Computed values

Q: What does PBEsol give for a neutral mercury monovacancy in HgZnSSe [R3m] (28-atom supercell)?
A: The mean radial displacement of the defect's first coordination shell (positive outward) is -0.356 angstrom and the max. displacement of host atoms is 0.470 angstrom.

Task: estimate the PBE result for a titanium-on-molybdenum substitution in intermetallic WMoCuAl5 [P4/mmm] (on 1 of 4 sublattice sites).
Answer: substitutional energy 0.0 eV

Q: What does PBE give for a free-standing 2D crystal of SnGeTeSe3 (remark: doubtful: the cell and its end members may not have kept one structure)?
A: The enthalpy of mixing from the two-dimensional end members SnGeSe4 and SnGeTe4 of the same structure type is 5.517 meV atom⁻¹.

Q: What does PBEsol give for P substituting for Ge in Si4Ge3C [P-43m] (1 in 12)?
A: The density of states N(E) averaged over approximately E_F ± 0.4 eV is 0.141 states/eV per atom.

Q: What does r2SCAN give for a tellurium-on-iodine substitution in CsBa2PI2 [P-6m2] (on 1 of 8 sublattice sites)?
A: The unit cell dimension a is 4.731 angstrom, the lattice parameter c is 13.78 angstrom, the mean distance between the dopant and its 6 nearest neighbours is 3.607 angstrom and the per-atom volume change ΔV/V_0 is 0.014 %.

Task: estimate the PBEsol result for a zinc-on-antimony substitution in silver lead gold antimonide (Ag3Pb3AuSb) [Pmm2] (on 1 of 4 sublattice sites).
Answer: density of states N(E) averaged over approximately E_F ± 0.4 eV 0.385 states/eV per atom

Experiment gives InSb (phase not stated) an electron affinity of 4.59 eV (77 K).
Task: estimate the LDA result for the (11-20) surface of wurtzite InSb [P63mc] (7.0 Å film).
Answer: electron affinity χ 4.4 eV

In the lab, GaAl3N4 (alloy, P63mc) shows a band gap of 5.2 eV (film, doped, 295 K, photoluminescence).
Task: estimate the HSE06@PBE result for a neutral aluminum-on-gallium antisite defect in gallium aluminum nitride (GaAl3N4) [Pm] (32-atom supercell).
Answer: theoretical largest gap near E_F 4.812 eV and theoretical electronic gap between occupied and empty levels 4.812 eV

Q: What does PBE give for a neutral sulfur-on-copper antisite defect (site 2 of 2) in Cu3PS4 [Pmn21] (32-atom supercell)?
A: The net μ_spin per cell is 0.998 μB and the highest spin moment of any atom is 0.227 μB.

Task: estimate the HSEsol result for a (11-20)-oriented Al2PSb surface [P3m1] (8.2 Å thin film).
Answer: electron affinity χ 3.7 eV

Task: estimate the PBEsol result for a substitutional boron dopant (site 2 of 2) in R8 Ge (on 1 of 32 sublattice sites).
Answer: density of states N(E) averaged over approximately E_F ± 0.4 eV 0.141 states/eV per atom

Q: What does revPBE give for the (11-20) surface of In2GaAlSb4 [R3m] (11.4 Å film)?
A: The valence band maximum below the vacuum level is 4.4 eV.

Task: estimate the r²SCAN+D4 result for a neutral copper interstitial in rock-salt MgS (32-atom supercell).
Answer: theoretical largest gap near E_F 3.253 eV and theoretical electronic gap between occupied and empty levels 0.000 eV

Experimentally, bulk SrCl2 (Fm-3m) has a band gap of 7.5 eV (Cl K and L2).
Q: What does LDA give for a (110)-oriented fluorite-type SrCl2 surface [Fm-3m] (22.0 Å thin film)?
A: The theoretical band gap is 4.4 eV.

Task: estimate the PBEsol result for a germanium-on-phosphorus substitution (site 1 of 2) in a sheet of Zr2P2ClBr (-2% in-plane biaxial strain, 25% Ge doping).
Answer: vertical distance between the top and bottom atoms 7.886 angstrom, mean distance between the dopant and its 7 nearest neighbours 2.657 angstrom and relative change in area per atom 0.000 %

Experiment gives In0.5Ga0.5N (alloy, wurtzite, P63mc) a band gap of 1.75 eV (film, 295 K, optical absorption).
Q: What does r²SCAN+D3(BJ) give for indium gallium nitride (InGaN2) [R3m]?
A: The theoretical largest gap near E_F is 0.574 eV and the theoretical electronic gap between occupied and empty levels is 0.574 eV.

Task: estimate the PBE result for strontium lead titanium oxide (SrPbTi2O6) [Fm-3m].
Answer: θ_D from elastic constants 557.0 K

Task: estimate the PET-OMAD-S (machine-learned potential) result for Al5InGa2N8 [Cm].
Answer: mean atomic volume 11 Å³/atom

Q: What does PBE give for a neutral nitrogen interstitial in yttrium gallium aluminum nitride (YGaAl4N6) [Cm] (36-atom supercell)?
A: The net μ_spin per cell is 1 μB and the highest spin moment of any atom is 0.609 μB.

Task: estimate the r²SCAN+rVV10 result for a free-standing 2D crystal of MoSTe [P63mc] (2 ML).
Answer: vacuum work function 3.4 eV

Q: What does HSE06@PBE give for the (11-20) surface of MgZnTe2 [P3m1] (6.6 Å film)?
A: The valence band maximum below the vacuum level is 6.1 eV.

Q: What does PBEsol give for intermetallic YAuSn [P63mc]?
A: The density of states N(E) averaged over approximately E_F ± 0.4 eV is 0.225 states/eV per atom.

Q: What does PBE+D3(BJ) give for a phosphorus-on-sulfur substitution in 1T-TaS2 (on 1 of 18 sublattice sites)?
A: The substitutional energy is 1.4 eV.

Task: estimate the AM05 result for the (10-11) surface plane of tin germanide (SnGe2) [P-3m1] (hydrogen-terminated film, 3.5 Å thick).
Answer: electron affinity χ 4.3 eV

Task: estimate the PBEsol result for YScTaNbO8 [P2] (remark: doubtful).
Answer: hole effective mass (harmonic mean over directions) 1.926 mₑ

Task: estimate the PBEsol result for NbGeSb [P4/nmm].
Answer: unit cell dimension a 3.698 angstrom, lattice parameter c 8.192 angstrom, volumetric mass density 8.515 g/cm^3, average nearest-neighbour interatomic distance 2.735 angstrom and shortest interatomic distance 2.615 angstrom

Measurements on bulk CsMgCl3 (P63/mmc) find a band gap of 8.5 eV.
Q: What does HSE06@PBE give for the (11-20) surface of hexagonal CsMgCl3 [P63/mmc] (11.2 Å film)?
A: The theoretical band gap is 5.8 eV.

Task: estimate the PBEsol result for a carbon-on-nitrogen substitution (site 5 of 8) in Ge3Si3N8 [Cc] (on 1 of 16 sublattice sites).
Answer: theoretical largest gap near E_F 2.232 eV and theoretical electronic gap between occupied and empty levels 0.577 eV

Q: What does rev-vdW-DF2 give for a free-standing 2D crystal of BiIn2SbTe6 [Cm] (number of layers: 1) (remark: doubtful)?
A: The electron affinity χ is 5.1 eV.

Task: estimate the rev-vdW-DF2 result for a bismuth-on-germanium substitution (9-fold site) in tetragonal Nb5Ge3 (8.33% Bi doping).
Answer: density of states N(E) averaged over approximately E_F ± 0.4 eV 0.489 states/eV per atom

Task: estimate the HSE06@PBE result for potassium rubidium chloride (K2RbCl3) [I4/mmm].
Answer: theoretical direct band gap 6.442 eV

Task: estimate the PBE+D3(BJ) result for a neutral tellurium monovacancy (next to 1 Hf and 5 Te) in hafnium telluride (HfTe5) [Cmcm] (36-atom supercell) (remark: doubtful).
Answer: net μ_spin per cell 0.191 μB and highest spin moment of any atom 0.030 μB